According to MACE-MPA-0 (machine-learned potential), Ga2AlN3 in Cm (+1.5% biaxial strain in the (001) plane) has a mean atomic volume of 11.6 Å3/atom.
At the DFT (PBE) level, a two-dimensional (2D) nanosheet of SnSb2S2Te2 (+1% in-plane biaxial strain) (remark: doubtful) shows an ionization energy of 4.60 eV.
At the MACE-MPA-0 (machine-learned potential) level, Bi2TiAlO6 in R3 shows a mean atomic volume of 12.1 Å3/atom.
According to DFT (PBEsol), Si2As2O in Cmc2_1, #36 has a directionally averaged hole effective mass (harmonic mean) of 0.602 m_e.
At the DFT (PBEsol) level, VTaNb2N4 in P4/mmm shows a mean atomic volume of 10.1 Å3/atom.
According to DFT (PBE), Ba2TiRuO6 in P4/mmm, #123 has a formation enthalpy of -2.46 eV/atom.
At the DFT (PBEsol) level, TiRuIrAl in P4mm, #99 (uniaxially strained by +3% along [001]) shows a minimum optical phonon frequency ω_min at the Γ point (imaginary modes negative) of 137.8 cm^-1.
According to DFT (r2SCAN), Cs2Zn3ZrF12 in R-3m (+2.4% biaxial strain in the (0001) plane) has a calculated lowest direct band-gap energy E_dir of 4.379 eV.
At the PET-OMat-S (machine-learned potential) level, In2AlSbAs2 in I-4m2, #119 ((001)-plane biaxial strain: -2%) shows a mean atomic volume of 29.0 Å3/atom.
According to DFT-LDA, ordered Sn0.5Ge0.5Se0.5Te0.5 in P4mm, #99 has a minimum optical phonon frequency ω_min at the Γ point (imaginary modes negative) of 29.92 cm^-1.
At the DFT (PBE) level, Mg2Cd3HgTe6 in Cm, #8 ((100)-plane biaxial strain: +3%) shows a directionally averaged hole effective mass (harmonic mean) of 0.189 m_e, an elastic strain energy of 6.744 meV/atom and an average in-plane stress (tensile positive) of 1.017 GPa.
According to hybrid DFT (HSE06), In2BP3 in P3m1, #156 has a calculated electronic band gap of 0.53 eV.
At the GW (G0W0@PBE) level, cubic Ca3PCl3 shows a calculated lowest direct band-gap energy E_dir of 3.446 eV.
At the DFT-LDA level, Co3Ga2Sn2 in Cm, #8 shows a magnetization M of 0.22 Bohr magnetons per atom.
According to PBEsol+D3, wurtzite magnesium selenide ([0001]–[11-20] shear strain: +5.4%) has an effective mass of electrons of 0.19 m_e.
According to DFT (PBE), γ-Fe2SiO4 in Fd-3m has a lattice parameter a of 8.253 Å, a volumetric mass density of 4.816 g/cm3, an average nearest-neighbor distance of 1.798 Å, a smallest first-neighbour distance of silicon of 1.662 Å and a distance from Si to its farthest first-shell neighbor of 1.662 Å. Experiment gives it a = 8.231 Å (ahrensite) and a density of 4.848 g/cm³ (spinel, from X-ray cell).
According to DFT (r2SCAN), KFeSe2 in C2/c, #15 ((001)-plane biaxial strain: +1%) has a distance from Se to its farthest first-shell neighbor of 2.367 Å and an out-of-plane strain ε_⊥ for the (001) orientation of -0.353 %.
At the PBE0 level, ordered MnPS1.5Se1.5 in Cm, #8 ((001)-plane biaxial strain: -1%) shows a largest atomic spin magnetic moment of 4.435 μB. Experimentally, unstrained MnPS1.5Se1.5 (alloy, layered rhombohedral, MnPSe3 type, R-3) has an ordered moment of 4.37 μB (for Mn, 15 K, neutron magnetic PDF).
According to DFT (PBEsol), Mg3ZnO4 in R-3m has a calculated electronic band gap of 3.26 eV.
At the DFT (r2SCAN) level, ordered Rb0.5K0.5NbO3 in P4/mmm, #123 (uniaxially strained by -1.6% along [001]) shows a lattice parameter a of 5.699 Å, a unit-cell parameter c of 3.953 Å, a volumetric mass density of 5.255 g/cm3, an average nearest-neighbor distance of 2.161 Å, a smallest first-neighbour distance of rubidium of 2.836 Å and a distance from Rb to its farthest first-shell neighbor of 2.850 Å.
At the DFT (PBEsol) level, KCaZrNbO6 in F-43m, #216 shows an effective mass of electrons of 0.47 m_e.
At the SevenNet-l3i5 (machine-learned potential) level, strontium (Sr) in Fm-3m, #225 shows a mean atomic volume of 54.8 Å3/atom. Measurements on Sr (Fm-3m) find a volume of 56.32 Å³/atom (diffraction).
At the r²SCAN+D4 level, a sheet of GaS (+1.2% biaxial strain in its plane) shows a calculated electronic band gap of 2.72 eV.
At the PBE0@PBE level, InPS4 in I-4, #82 ((001)-plane biaxial strain: +2%) shows a calculated lowest direct band-gap energy E_dir of 4.284 eV. When unstrained InPS4 (I-4) is measured, the band gap is 3.44 eV.
According to r²SCAN+D3(BJ), YV3O6 in R3, #146 has a formation enthalpy of -2.92 eV/atom.
According to DFT (PBEsol), SnGeO4 in Cmmm has a directionally averaged hole effective mass (harmonic mean) of 1.392 m_e.
At the PET-MAD-S 1.6 (machine-learned potential) level, Na2H3 in R-3c shows a formation enthalpy of 0.30 eV/atom.
At the r²SCAN+D3(BJ) level, Hf2TiS3Se3 in Cm (-1.5% biaxial strain in the (001) plane) shows an elastic strain energy of 5.717 meV/atom and an average in-plane stress (tensile positive) of -2.608 GPa.
According to DFT (r2SCAN), Ti2AgCu3 in P3m1, #156 has a formation enthalpy of 0.15 eV/atom.
According to DFT (PBE), ordered Ba0.5Ca0.5TiO3 in P4mm, #99 ((001)-plane biaxial strain: -3%) has an out-of-plane strain ε_⊥ for the (001) orientation of 9.560 %.
At the DFT (r2SCAN) level, Na4ZnPAs in R3m shows a formation enthalpy of -0.53 eV/atom.
According to DFT (PBEsol), rubidium hydrogen sulfide (RbHS) in P2_1/m, #11 has a mean bond length between the Rb site and its 10 nearest neighbours of 3.316 Å.